First-principles data

formula; symmetry; system; functional; remark; mean atomic volume [Å³ per atom]; experiment
Cr4Mo3; C2/m, monoclinic; -; PET-OMat-S (machine-learned potential); -; 13.5; -
HfNb2Si2C5; R3m; -1.5% biaxial strain in the (0001) plane; PET-OMAD-S (machine-learned potential); -; 12.6; -
Cu2FeAl; Fm-3m; -; TM; not the ground state; 12.1; -
C18H10F3NO6S4; P-1; at 1 GPa; HSE06+D3(BJ); doubtful: the cell isn't fully relaxed; 10.9; C18H10F3NO6S4 (P-1) at ambient pressure: volume 11.74 Å³/atom (300 K, diffraction)